Calculated properties

compound & symmetry & case & theory & remark & result & measured \\
\hline
Ca1 F4 Pb1 & R-3m & point defect In$_\text{Pb}$, biaxially strained by -1% in the (0001) plane ({111} in cubic notation), substituted fraction 1/4 & DFT-PBE & - & total magnetization of the cell 1 μ_B; largest atomic spin magnetic moment 0.826 μ_B & - \\
rock-salt KBr & Fm-3m & - & DFT-PBEsol & - & lattice constant a 6.550 Å; volumetric mass density 2.812 g/cm^3; nearest-neighbor distance averaged over all atoms 3.275 Å; avg. distance from Br to its 6 NNs 3.275 Å & a = 6.6 Å (diffraction), density 2.747 g/cm³ (initial density of shock-wave samples) \\
CdI2-type MgI$_{2}$ & - & 2D form, 1L & rVV10 & - & calculated bandgap 3.49 eV & - \\
Al1 In2 Sb3 & I-4m2 & (100) slab, 9.1 Å thick & DFT-PBEsol & - & EA 3.97 eV & - \\
Al1 Ga1 N4 Y2 & Cm & - & DFT-PBEsol & - & average volume per atom 14.3 Å3/atom & - \\
As1 Ga3 O12 P2 & C2 & - & DFT-PBEsol & - & average volume per atom 13.2 Å3/atom & - \\
B1 La1 N1 Ni1 & P4/nmm & (100) slab, 7.4 Å thick & DFT (LDA) & - & workfunction 3.23 eV & - \\
N2 Nb1 V1 & P-6 & - & DFT-PBEsol & - & volumetric mass density 6.927 g/cm^3; nearest-neighbor distance averaged over all atoms 1.967 Å; lattice constant a 5.037 Å; c 5.624 Å; avg. distance from Nb to its 6 NNs 2.131 Å & - \\
Ag8 As8 Ba3 Sr1 & I4/mmm & - & PET-OMAD-S (machine-learned potential) & - & average volume per atom 22.4 Å3/atom & - \\
C1 Ge1 N2 O1 & Cc & - & hybrid DFT (HSE06) & - & calculated bandgap 5.76 eV & - \\
Cu1 P2 & P2$_{1}$/c & point defect Va$_\text{P}$ (q = 0) (5-fold site), supercell size: 24 atoms, chemical potential limit: P-rich & DFT-PBEsol & - & defect formation energy 2.33 eV & - \\
C1 Ge3 & P-6m2 & (11-20) slab, 9.1 Å thick & DFT-PBE & - & surface formation energy -0.19 J m-2 & - \\
O5 Ta2 & Pbam & - & PBE0 & - & calculated bandgap 5.32 eV & O5 Ta2 (phase not stated): band gap 3.9 eV \\
In1 N1 & - & slab model of the (110) surface, around 8 angstroms thick, outermost indium swapped out for scandium & DFT-PBE & - & VBM depth below vacuum 3.59 eV & - \\
dhcp Al & P63/mmc & (0001) surface, 11.8 Å film & DFT-PBE & - & nearest-neighbor distance averaged over all atoms 2.840 Å; geometric slab thickness excluding atomic radii 9.478 Å; minimum nearest-neighbour distance 2.840 Å & - \\
ordered Ge$_{0.75}$Si$_{0.25}$ & C2/m & point defect Si$_\text{Ge}$ (q = 0) (site 2 of 2), biaxial ε$_{∥}$ = +0.8% in (100) ({111} in cubic indices), 32 atoms/cell, Si-rich chemical potentials & DFT (r2SCAN) & doubtful: it includes the strain energy of another functional's geometry & defect formation energy 0.07 eV & - \\
rock-salt NaH & - & (001) slab, 16.8 Å thick & WC & - & EA 0.87 eV & - \\
ordered Mg$_{0.5}$Cd$_{0.5}$Te & R3m & (11-20) slab, 6.9 Å thick & PBE+D4 & doubtful: it includes the strain energy of another functional's geometry & surface formation energy 0.43 J m-2 & - \\
SiH & P-3m1 & sheet, 1 layer & DFT (LDA) & doubtful: it includes the strain energy of another functional's geometry & ΔH$_{f}$ 0.03 eV atom⁻¹ & - \\
Bi1 Sb1 & R3m & (11-20) slab, 4.5 Å thick & PBE0@PBE & doubtful: the step to a band edge, which was taken from another method's bands, may not hold here & VBM depth below vacuum 4.69 eV & - \\
S1 Se1 W1 & Cm & 2D form, 3-layer & rev-vdW-DF2 & doubtful & VBM depth below vacuum 5.16 eV & - \\
Fe1 Ni1 & - & slab model of the (101) surface, around 10 angstroms thick, outermost iron swapped out for platinum & DFT-PBE & - & density of states within about 0.2 eV of the Fermi energy 0.826 states/eV per atom; spin polarization near the Fermi level -46.22 %; largest atomic spin magnetic moment 2.733 μ_B & - \\
ordered Ge$_{0.5}$Si$_{0.5}$S$_{2}$ & I-4 & point defect As$_\text{S}$, site fraction 1/20 & DFT (LDA) & - & calculated largest E$_{g}$ near the Fermi energy 0.891 eV; calculated HOMO-LUMO gap 0.400 eV & - \\
ilmenite CdSnO3 & R-3 & (0001) surface, 19.7 Å film & DFT-PBE & - & calculated E$_{g}$^dir 1.540 eV & bulk CdSnO3 (ilmenite, R-3): band gap 3.07 eV \\